Simulation summary

Within SevenNet-0 (machine-learned potential), rhombohedral Cd$_{6}$PAs$_{3}$ (space group R$\bar{3}$m) is found to have a V/N of 26 Å3/atom. BiVS4 (space group P-6m2) (+2.4% uniaxial strain along [11-20]) was studied in PBE+D3(BJ), where its V/N equals 20 Å3/atom. In the lab, Mo0.25W0.75S2 (R3m) shows an optical gap of 1.9 eV (nanostructure, 1 layer, 295 K, reflectance contrast). Within DFT-HSE06, rhombohedral MoW$_{3}$S$_{8}$ (space group R3m) (-2.25% biaxial strain in the (0001) plane) is found to have a calculated VBM–CBM gap of 1.5 eV. Within GFN1-xTB (tight binding), In2PAs (space group Pmm2) (+1.5% biaxial strain in the (001) plane) is found to have a V/N of 28 Å3/atom. Within optB86b-vdW, TiCrS4 (space group P-6m2) (remark: doubtful: it includes the strain energy of another functional's geometry) is found to have an E$_{f}$ of -1.0 eV atom⁻¹. Within DFT-PBEsol, tetragonal Zn$_{4}$GeSiO$_{8}$ (space group I$\bar{4}$) (+3% uniaxial strain along [100]) is found to have a ΔE vs. the undeformed cell of 2.156 meV atom⁻¹ and a σ (uniaxial, tension positive) of 2.115 GPa. Ge2SbInTe5 (space group P3m1) (P3m1 order with 40% unlike pairs) was studied in DFT-r2SCAN (remark: doubtful: it includes the strain energy of another functional's geometry), where its total energy minus that of the P3m1 configuration in which 20% of pairs are unlike equals 2.857 meV atom⁻¹. antifluorite Na$_{2}$O was studied in HSE06@PBE, where its calculated minimum vertical band gap equals 3.508 eV. tetragonal LiCa$_{2}$Ni$_{7}$ (space group P$\bar{4}$m2) was studied in DFT-PBE, where its total magnetic moment per atom equals 0.2 Bohr magnetons per atom. Janus SnSSe (space group P3m1) (+1% biaxial strain in the (0001) plane) was studied in PBE+D3(BJ), where its a-axis lattice constant equals 3.792 Å, its unit cell dimension c equals 5.844 Å, its ρ equals 5.242 g cm⁻³, its nearest-neighbor distance averaged over all atoms equals 2.654 Å, its shortest Sn–neighbor distance in the first coordination shell equals 2.627 Å and its largest Sn–ligand distance in the first coordination shell equals 2.709 Å. Experiment gives Ni3Sb4O6F6 (I-43m) a = 8.078 Å (cubic). Within PBE+U, cubic Ni$_{3}$Sb$_{4}$O$_{6}$F$_{6}$ (space group I$\bar{4}$3m) is found to have an a-axis lattice constant of 8.196 Å. When Sr2CaMoO6 (P21/c) at ambient pressure is measured, the optical gap is 2.7 eV (at room temperature, from the onset of optical absorption). Within GW (G0W0 from PBE), cubic Sr$_{2}$CaMoO$_{6}$ (space group Fm$\bar{3}$m) (at 3 GPa) is found to have a calculated minimum vertical band gap of 3.565 eV. Within Stillinger-Weber (force field), rhombohedral Zn$_{5}$Se$_{2}$Te$_{3}$ (space group R3m) (+2% biaxial strain in the (10-10) plane) is found to have a ΔE vs. the undeformed cell of 6.843 meV atom⁻¹ and a mean in-plane normal stress in the tension-positive convention of 2.049 GPa. hexagonal Zr$_{4}$GeAlC$_{2}$ (space group P$\bar{6}$m2) was studied in DFT-PBE, where its a-axis lattice constant equals 3.332 Å, its unit cell dimension c equals 14.18 Å, its ρ equals 5.951 g cm⁻³ and its nearest-neighbor distance averaged over all atoms equals 2.473 Å. Within rigid-ion Morse (force field), rocksalt ZnO (-0.5% biaxial strain in the (001) plane) is found to have a lowest zone-center optical phonon frequency (negative if imaginary) of 315.2 cm-1. C15 CaPd$_{2}$ (space group Fd$\bar{3}$m) was studied in DFT-PBE, where its DOS near E$_{F}$ (about ±0.2 eV) equals 0.567 states/eV per atom. rhombohedral Zn$_{3}$GaAlO$_{6}$ (space group R3m) (-1.5% uniaxial strain along [0001]) was studied in DFT-PBEsol, where its V/N equals 11 Å3/atom. SnMgS2 (space group P4mm) was studied in vdW-DF-cx (remark: doubtful), where its electron band mass equals 0.23 m0. Within DFT-HSE06, orthorhombic LiMnF$_{3}$ (space group Pccn) is found to have a maximum spin magnetic moment on a single atom of 4.649 μ_B. When unstrained InAs (F-43m) is measured, the volume is 27.79 Å³/atom (diffraction). Within PET-OMat-S (machine-learned potential), InAs (-1% biaxial strain in the (001) plane) is found to have a V/N of 29 Å3/atom. orthorhombic Ag$_{3}$LiS$_{2}$ (space group Ibam) was studied in PBE0@PBE, where its calculated minimum vertical band gap equals 3.076 eV. Within rigid-ion Morse (force field), MgZn2O3 (space group Cmc21) (+1.6% uniaxial strain along [010]) is found to have a V/N of 12 Å3/atom. MgZnCl4 (space group P-4m2) (-1% uniaxial strain along [110]) was studied in LAK, where its calculated VBM–CBM gap equals 5.0 eV. orthorhombic Pb$_{2}$ZrTiO$_{6}$ (space group Imm2) (+0.75% shear strain between [001] and [010]) was studied in DFT-PBEsol, where its electron band mass equals 0.90 m0.